Simulation summary

According to LDA, a 2D form of SnPtS2Se2 (space group #6) (thickness of 2 layers) (remark: doubtful) has an ionization potential (IP) of 5.5 eV.
At the GGA-PBE level, vacancy-ordered double perovskite Rb2SnBr6 (space group Fm-3m) shows an E_form of -1.3 eV/atom.
When Au (Fm-3m) is measured, the bulk modulus is 180 GPa (fcc). At the GGA-PBE level, Au (gold) (space group #225) shows a bulk modulus K of 145 GPa.
According to WC, delafossite PdCoO2 (space group R-3m) has a density of states within about 0.4 eV of the Fermi energy of 0.427 states/eV per atom.
According to GGA-PBEsol, the (001) surface of FeSi-type RuSi (space group P213) (9.5 Å film) (remark: doubtful: it includes the strain energy of another functional's geometry) has a specific surface energy of 2.4 J/m2.
At the GGA-PBEsol level, Pb2LaNbS5O (space group #25) (remark: doubtful) shows a direction-averaged hole mass mh (harmonic mean) of 0.504 m0.
At the WC level, the (010) surface of PbCd4S5 (space group C2/m) (3.9 Å film) shows an ionization potential (IP) of 5.4 eV.
According to HSE06@PBE, the (100) surface plane of monoclinic GaAlO3 (17.7 Å slab) has an electron affinity (EA) of 3.4 eV.
At the GGA-PBEsol level, a neutral tin antisite on the bismuth site (SnBi) (site 2 of 4) in a sheet of ordered Sn0.5Ge0.5Bi2Se2Te2 (28-atom supercell, referenced to the pure elements) shows an E_f of -0.1 eV.
According to GGA-PBEsol, a tin-for-arsenic substitution (SnAs) in KHgAs (space group #194) (25% Sn-doped) has a lattice parameter a of 4.570 angstrom, a unit cell dimension c of 10.22 angstrom, an avg. dopant–NN distance (3 neighbors) of 2.698 angstrom and a relative change in volume per atom of 4.875 %.
At the PBE+D3(BJ) level, an antimony-for-niobium substitution (SbNb) in WNbO4 (space group #187) (site fraction 1/4) shows a lattice parameter a of 2.895 angstrom, a unit cell dimension c of 9.928 angstrom, an avg. dopant–NN distance (6 neighbors) of 2.082 angstrom and a relative change in volume per atom of 0.926 %.
Experimentally, C (graphene monolayer, P63/mmc) has a work function of 4.63 eV (monolayer, ultraviolet photoelectron spectroscopy). At the LDA level, a 2D form of 2H graphite (carbon) (thickness of 3 layers) shows an E_vac − EF of 4.7 eV.
At the GGA-PBEsol level, the (001) surface of Ni (space group Fm-3m) (8.7 Å film) shows a total magnetic moment per atom of 0.7 μ_B/atom.
Experimentally, undoped SiO2 (amorphous, fused silica) has a band gap of 9.0 eV (298 K). At the HSE06@PBE level, a germanium-for-silicon substitution (GeSi) in SiO2 (silicon(IV) oxide) (space group #15) (site fraction 1/12) shows a calculated width of the largest electronic gap close to EF of 7.273 eV and a calculated energy gap between occupied and unoccupied states of 7.273 eV.
According to GGA-PBEsol, the (010) surface plane of ordered GeS0.5Se0.5 (space group #8) (7.7 Å slab) has a specific surface energy of 0.3 J/m2.
At the r²SCAN level, the (100) surface plane of ordered Hf0.5Ti0.5O2 (space group #119) (7.8 Å slab) shows a specific surface energy of 0.9 J/m2.